GaZn2Ca4 (R-3m) / r²SCAN / magnitude of CQ(Ga) 0.593 MHz / highest zero-field quadrupole resonance frequency of the Ga nuclei 0.297 MHz
K3SrB2O6 (P-3m1) / r²SCAN / intensity reflection coefficient at 450 nm 4 % / intensity reflection coefficient at 550 nm 3 % / intensity reflection coefficient at 633 nm 2 % / intensity reflection coefficient at 650 nm 2 %
Al3Au2PtZrHf2 (Amm2) / r²SCAN / density of states at the Fermi level with spin-orbit coupling 0.30 per eV per atom
ZnThGe2 (I4/mmm) / r²SCAN / absorption cross section per unit volume of a small sphere in water from 400 to 700 nm 8.7 μm²/μm³ / absorption cross section per unit volume of a small sphere in water from 700 to 1350 nm 4.5 μm²/μm³
C6H12N2S4 (C2/m) / HSE06 / calculated E_gap 3.26 eV
Ag2Mg9Ba (I4_1/amd) / r²SCAN / worst-axis ρ0λ 38.2 ×10⁻¹⁶ Ω m²
SnHgTl2Se4 (I-42m) / GW (G0W0@r2SCAN) / calculated E_gap 1.45 eV [experimental value: band gap 1.26 eV]
AgCeCsSe3 (P2_1/m) / r2SCAN+rVV10 / ⟨q_Bader⟩(Cs) 0.80 e / ⟨q_Bader⟩(Ag) 0.22 e / ⟨q_Bader⟩(Ce) 1.83 e / ⟨q_Bader⟩(Se) -0.95 e
Ba3Mn2ScO9 (P-3m1) / r2SCAN+U / width of the hyperbolic region 0.00 eV / absorptive part ε2 of the interband dielectric function averaged from 800 to 2500 nm 1.4
Y5CSe4 (I4/mmm) / r²SCAN / formation energy -1.73 eV/atom
Ga3ZnNb12 (Pmmm) / r²SCAN / number of 4d electrons per niobium atom in filled states 4.3 / DOS-weighted average of E − EF over occupied Nb 4d states -1.92 eV / number of 3d electrons per zinc atom in filled states 9.9 / DOS-weighted average of E − EF over occupied Zn 3d states -7.12 eV / number of 4s electrons per gallium atom in filled states 1.0 / DOS-weighted average of E − EF over occupied Ga 4s states -7.11 eV
TaZr3Hf2N6 (C2/m) / r²SCAN / ωp 7.56 eV / Fermi-surface rms average of vF 8.63 ×10⁵ m/s / product of resistivity and mean free path 7.80 ×10⁻¹⁶ Ω m² / smallest principal plasma frequency 7.13 eV / max. plasma freq. 8.04 eV / product of resistivity and electron mean free path along the most favourable axis 7.03 ×10⁻¹⁶ Ω m²
CeSrLiS3 (Pnma) / r²SCAN / Vzz(Li) 0.073 ×10²¹ V/m² / η of the EFG at Li 0.50 / magnitude of CQ(Li) 0.071 MHz / highest zero-field quadrupole resonance frequency of the Li nuclei 0.037 MHz / Vzz(Sr) -1.44 ×10²¹ V/m² / η of the EFG at Sr 0.23
Co2P2O7 (C2/c) / r2SCAN+U / E(VB) − E(VB−1) in the spin channel of the valence-band maximum 0.12 eV
UN (R-3m) / r²SCAN / absorption cross section per unit volume of a small sphere in water from 400 to 700 nm 20 μm²/μm³ / absorption cross section per unit volume of a small sphere in water from 700 to 1350 nm 7.7 μm²/μm³
TcScCa2O6 (P2_1/c) / r²SCAN / Vzz(Ca) -2.07 ×10²¹ V/m² / η of the EFG at Ca 0.11 / magnitude of CQ(Ca) 2.04 MHz / highest zero-field quadrupole resonance frequency of the Ca nuclei 0.436 MHz / Vzz(Sc) -1.34 ×10²¹ V/m² / η of the EFG at Sc 0.88